| compound | symmetry | method | remark | result | measured |
|---|---|---|---|---|---|
| La₃CSe₂ | C2/c, #15 | r2SCAN+rVV10 | - | perceptual lightness L* 59; CIELAB a* (+ red, − green) -1; CIE b* 4; C* (CIELAB color) 4 | - |
| tetragonal TlInSe₂ | I4/mcm, #140 | r2SCAN+rVV10 shifted to the HSE06 gap | - | refractive index for 589 nm light polarised normal to the c axis 3.39; refractive index for 589 nm light polarised parallel to the c-axis 3.38 | refractive index = 2.99 (at 1150 nm, in the basal plane, Sellmeier fit to earlier ellipsometry data), refractive index = 3.26 (at 1150 nm, along c, Sellmeier fit to earlier ellipsometry data) |
| Ti₂TaZn | P4/mmm, #123 | r2SCAN meta-GGA | - | optical reflectivity R at 450 nm 51 %; optical reflectivity R at 550 nm 52 %; optical reflectivity R at 633 nm 53 %; optical reflectivity R at 650 nm 53 % | - |
| SrMg₆Al₂ | P4/mmm, #123 | r2SCAN meta-GGA | metallic, and in good metals electrons carry most of the heat | Wiedemann–Franz electronic thermal conductivity at 300 K 69 W/(m K); B/G ratio 1.62; longitudinal wave speed cL 5.81 km s⁻¹; speed of sound (transverse waves) 3.38 km s⁻¹; mean acoustic wave velocity 3.75 km s⁻¹; Debye temp. 385 K; minimum lattice thermal conductivity κ_min 0.83 W/(m K) | - |